Computed values

* Co4ScSi (P-6m2): PET-OMat-S (machine-learned potential) V/N 13 Å3/atom
* BiO6Pb2Ta (Pmna): MACE-MPA-0 (machine-learned potential) V/N 16 Å3/atom
* NbO6SnSr2 (P4/mmm), at 2.5 GPa: PBEsol V/N 13 Å3/atom
* GeSi3C3Sn (C2), +1.5% biaxial strain in the (001) plane: PBEsol V/N 14 Å3/atom
* ZrTa3C4 (Pmmm): optB88-vdW V/N 12 Å3/atom
* IrCo2Al6 (P4/mmm), at 4 GPa: PBE V/N 15 Å3/atom
* CdInO4Sc (R3m): PBE V/N 14 Å3/atom
* Ni2Pd2PtSi3 (Pm): PET-OMat-S (machine-learned potential) V/N 14 Å3/atom
* Ga2Hf (P6/mmm): PBE V/N 17 Å3/atom; vs experiment: Ga2Hf (I41/amd): volume = 17.36 Å³/atom (diffraction)
* GeSi5 (P3m1): GFN1-xTB (tight binding) V/N 22 Å3/atom
* Al4AsBi2Sb (P-42m): rSCAN V/N 29 Å3/atom
* TaW (Imma): EAM (force field) V/N 17 Å3/atom
* CrMnTe2 (P4/mmm): LDA V/N 21 Å3/atom
* N2SiZn (P3m1), uniaxial strain ∥ [0001]: -1%: PET-OMAD-S (machine-learned potential) V/N 10 Å3/atom
* Na2MnCoAs2 (P-4m2), -1.6% biaxial strain in the (110) plane: PBEsol (remark: doubtful) V/N 17 Å3/atom
* Ba2H8PbSn (P4mm): PBE+D3(BJ) V/N 16 Å3/atom